Calculated properties

Crystal & Symmetry & System & measured & Functional & Remark & Volume [Å³ per atom] \\
\hline
Al2O6SrZr & No. 123 & - & - & AM05 & - & 10.0 \\
MgHg4Zn3Se8 & P3m1 & - & - & HSE06 hybrid DFT & - & 26.7 \\
B4CoCr4Ni & No. 47 & - & - & MACE-MPA-0 (machine-learned potential) & - & 8.7 \\
F4Pb & No. 15 & - & F4Pb (I4/mmm): volume = 14.48 Å³/atom (diffraction) & HSE06+D3 & - & 12.8 \\
Cu2HgS2SeSnTe & No. 8 & - & - & DFT (PBEsol) & - & 23.6 \\
AlC2Hf5 & No. 187 & - & - & DFT (PBEsol) & - & 16.9 \\
Zr4PSe5 & C2/m & +1.6% biaxial strain in the (001) plane & - & HSE06 hybrid DFT & - & 23.4 \\
RhPd3 & Cmmm & - & - & HSE06 hybrid DFT & - & 14.5 \\
C4Nb2TaW & No. 166 & R-3m site ordering, fraction of unlike pairs = 40% & - & MACE-MPA-0 (machine-learned potential) & - & 11.1 \\
CCr & No. 225 & - & - & r2SCAN meta-GGA & doubtful & 8.9 \\
TiPt2Se3Te3 & P31m & - & - & r2SCAN+D3(BJ) & - & 24.8 \\
Zn3SnSeTe3 & R3m & - & - & MACE-MPA-0 (machine-learned potential) & - & 24.8 \\
W2MoCo & R-3m & - & - & r2SCAN meta-GGA & - & 14.9 \\
Cu4AlInS6 & Cm & -2% uniaxial strain along [001] & - & CHGNet 0.3.0 (machine-learned potential) & - & 19.2 \\
HgKTe & No. 12 & - & - & MACE-MPA-0 (machine-learned potential) & - & 36.9 \\
FrHgLiSe2 & No. 119 & - & - & DFT (PBEsol) & - & 28.2 \\